Na3LaMn3O3(AsO4)3 (P63/m): theory against experiment

### Volume
| source | value | notes |
|---|---|---|
| r2SCAN+U | 13.17 Å³/atom | calculated |
| expt. | 13.03 Å³/atom | 293 K, diffraction |